First-principles data

[DFT-PBEsol] RuCoNiSi₆ (space group I4mm), at p = 6 GPa: volume = 13.0 Å³/atom
[DFT-PBE] ScAuGe (space group P6₃mc), at p = 15 GPa: volume = 17.0 Å³/atom [experimental value: ScAuGe (P63mc) at ambient pressure: volume 18.34 Å³/atom (diffraction)]
[DFT (LDA)] PbC (space group R3̄m): volume = 20.2 Å³/atom
[DFT-PBE] LiZnSb (space group P4/nmm), +1% biaxial strain in the (100) plane: volume = 21.3 Å³/atom
[PET-MAD-S 1.6+D3(BJ) (machine-learned potential)] LiYPCl (space group R3m): volume = 21.7 Å³/atom
[SevenNet-l3i5 (machine-learned potential)] Hf3ZrN2 (space group Amm2), +0.75% biaxial strain in the (100) plane: volume = 15.9 Å³/atom
[rSCAN] CuAu-ordered Ga₂AsP: volume = 21.7 Å³/atom
[DFT-PBEsol] Mg₃CdO₄ (space group Pm3̄m), +2% (110) biaxial strain: volume = 10.9 Å³/atom
[PET-MAD-S 1.6 (machine-learned potential)] LaZnSn (space group Ima2), -0.8% uniaxial strain parallel to [010] (remark: doubtful: it relaxed to a cell whose proportions differ from the given one's by over 8%): volume = 26.2 Å³/atom
[rigid-ion Morse (force field)] Zr2TiGeO8 (space group Cm): volume = 13.4 Å³/atom
[MACE-MPA-0+D3(BJ) (machine-learned potential)] W₂SSe₃ (space group Pmn2₁): volume = 20.1 Å³/atom
[SevenNet-0 (machine-learned potential)] CoCu (space group R3̄m): volume = 11.4 Å³/atom